Mg2Hg2SeS3 in Fmm2 was studied in PBEsol+D3(BJ), where its mean electron mass equals 0.14 electron masses.
2H-AlP (10-10) (16.7 Å thick film) was studied in DFT-PBE, where its surface energy equals 0.8 J/m².
ordered Sn0.25Si0.75 (010) in No. 42 (H-terminated 9.6 Å slab) was studied in DFT-PBEsol, where its electron affinity equals 3.8 eV.
Within LAK, a sheet of BaSnPCl in R3m (1 layer) (remark: doubtful) is found to have an ionization potential of 5.1 eV.
Within DFT-PBEsol, a neutral P-site vacancy (site 2 of 2) in Li8P2BrCl in No. 10 (simulation box of 24 atoms) (remark: doubtful) is found to have a net spin moment of the cell of 0.185 μB and a largest spin moment on one atom of 0.003 μB.
BaCd2SbBi in No. 156 was studied in SevenNet-l3i5 (machine-learned potential) (remark: without LO-TO splitting), where its top optical phonon equals 107 cm⁻¹.
MgTiO3 (001) in No. 12 (12.7 Å thick film) was studied in DFT-r2SCAN, where its electron affinity equals 3.5 eV.
Within DFT-PBEsol, a neutral N-site vacancy (next to 3 In and 3 Sc) in ordered Sc0.75In0.25N in No. 166 (simulation box of 32 atoms) is found to have a mean outward shift of the defect site's first shell of neighbours of 0.034 Å and a largest shift of a host atom of 0.085 Å.
CaMnSi (100) in No. 129 (7.9 Å thick film) was studied in DFT-PBE, where its net moment equals 0.7 μB per atom.
A neutral Te-site vacancy (next to 3 Ge and 3 Sb) in a sheet of GeSb2SeTe3 (simulation box of 28 atoms) was studied in DFT-PBEsol (remark: doubtful), where its electron affinity equals 4.7 eV.
Si3CGe2 in Cm was studied in DFT-PBE, where its density of states within about 0.4 eV of the Fermi level equals 0.082 states/eV per atom.
Within optB88-vdW, PtNiGeSi in No. 99 is found to have a density of states within about 0.2 eV of the Fermi level of 0.270 states/eV per atom and a mean Fermi velocity of 6.077 10⁵ m/s.
ordered W0.4Mo0.6 (100) in No. 12 (12.9 Å thick film) was studied in WC, where its density of states within about 0.2 eV of the Fermi level equals 0.751 states/eV per atom.
Within DFT-PBEsol, ordered Sc0.5In0.5N in No. 166 is found to have an elastic constant C13 of 102.3 GPa, an elastic constant C33 of 358.9 GPa and an elastic constant C44 of 86.00 GPa.
In experiments on RuTe2 (Pa-3), the formation enthalpy is -121.1 kJ/mol (powder, 298.15 K, Knudsen effusion mass spectrometry at 860-1030 K). RuTe2 in Pa-3 was studied in DFT-PBEsol, where its energy of formation equals -0.4 eV per atom.
The (110) surface of B2 CoAl in Pm-3m (10.0 Å film) was studied in SevenNet-l3i5 (machine-learned potential), where its surface energy equals 1.8 J/m².
Pb substituting for Bi (8-fold site) in NaScBi2Sb2 in Amm2 (10% Pb) was studied in DFT-PBE, where its lattice constant a equals 4.409 Å, its lattice constant b equals 4.491 Å, its lattice constant c equals 17.22 Å, its mean distance from the doped site to its 8 nearest neighbours equals 3.386 Å and its change in volume per atom equals 0.633 %.
O substituting for N in layered hexagonal AlN in P63/mmc (1 in 24) was studied in DFT-r2SCAN, where its lattice constant a equals 3.302 Å, its lattice constant c equals 4.134 Å, its mean distance from the doped site to its 5 nearest neighbours equals 2.031 Å and its change in volume per atom equals 0.809 %.
In the lab, undoped PtS2 (P-3m1) shows a band gap of 0.7 eV (powder, quoted from Hulliger). Cl substituting for S in PtS2 in P-3m1 (under -0.8% of biaxial strain in the (0001) plane, 1 in 18) was studied in DFT-HSE06, where its calculated widest gap near the Fermi level equals 0.394 eV and its calculated gap between filled and empty levels equals 0.000 eV.
SrCu2O3 (100) in No. 65 (7.8 Å thick film) was studied in DFT-r2SCAN, where its electron affinity equals 4.2 eV.
Within r2SCAN+rVV10, a sheet of Ge2Bi3SbTe8 in No. 6 (layer count 2) is found to have a calculated band gap of 0.7 eV.
Within DFT-PBEsol, NiAg3 in No. 221 is found to have a lattice constant a of 3.918 Å, a density of 10.56 g/cm³, a mean distance to the nearest neighbour of 2.770 Å and a shortest distance between two atoms of 2.770 Å.
TiWSi4 (110) in No. 22 (6.1 Å thick film) was studied in DFT-PBEsol, where its work function equals 4.3 eV.
Within DFT-r2SCAN, the (110) surface of AuInSn2 in P4/mmm (9.7 Å film) (remark: doubtful) is found to have a density of states within about 0.2 eV of the Fermi level of 0.439 states/eV per atom.